Computed values

Mg5TeSe3S [P1] by DFT-r2SCAN → volumetric mass density 3.21 g/cm³, decomposition energy (negative if stable) 23 meV per atom, E_coh per atom 3.54 eV per atom
B3 beryllium telluride by DFT-r2SCAN → electronic dielectric permittivity εel (r2SCAN meta-GGA) 6.89; vs expt.: electronic permittivity = 6.9
alpha-iron disilicide by DFT-r2SCAN → volumetric mass density 5.06 g/cm³, decomposition energy (negative if stable) 71 meV per atom, E_coh per atom 4.88 eV per atom, DOS at EF 0.30 per eV per atom; vs expt.: density = 4.79 g/cm³ (tetragonal)
NaSr2SbTe [P4/nmm], Va_Te[0] defect, tellurium-rich environment by r2SCAN+rVV10 → ΔEf 4.6 eV
AgMg2ZnGaTe5 [C2221] by r2SCAN+rVV10 → mean atomic volume 31 Å3/atom
BSF [P3c1] by optB86b-vdW → E_form -1.5 eV per atom
intermetallic PtCu7(111) surface [Fm-3m] by DFT-r2SCAN → surface formation energy 1.6 J m-2
KCa2Ni2Ru4Si2P4 [I4/mmm] by DFT-r2SCAN → E_form -0.8 eV per atom